B3CCr3V [Amm2] by GGA-PBEsol => volume 8 Å³/atom
zincblende boron monophosphide [F-43m] by r2SCAN+D3(BJ) => volume 11 Å³/atom [observed: volume = 11.77 Å³/atom (diffraction)]
Mo2SeTe3 [P3m1] by rev-vdW-DF2 => volume 24 Å³/atom
CdTe2Zn [P3m1] by Stillinger-Weber (force field) => volume 31 Å³/atom
MoNbReS8W [Pmm2], -2% biaxial strain in the (010) plane by r2SCAN+D3(BJ) => volume 17 Å³/atom
Al2LuO6Y [R32], at 6 GPa by r2SCAN meta-GGA => volume 10 Å³/atom
MgGeO3 (magnesium metagermanate) [I4/mcm], at 2.5 GPa by rigid-ion Morse (force field) => volume 10 Å³/atom [observed: MgGeO3 (C2/c) at ambient pressure: volume = 10.88 Å³/atom (293 K, diffraction)]
HgLuV [Fmm2], -3% biaxial strain in the (010) plane by MACE-MPA-0 (machine-learned potential) => volume 20 Å³/atom
thortveitite-type In2Ge2O7 [C2/m] by revPBE => volume 14 Å³/atom [observed: volume = 12.54 Å³/atom (diffraction)]
PbSSeZn [R3m] by PET-MAD-S 1.6 (machine-learned potential) => volume 26 Å³/atom
N4ScTi3 [Pm-3m], +2% biaxial strain in the (001) plane by PET-OMAD-S (machine-learned potential) => volume 10 Å³/atom
In2O3 [Pbcn] by GGA-PBE => volume 13 Å³/atom [observed: In2O3 (R-3c): volume = 12.61 Å³/atom (diffraction)]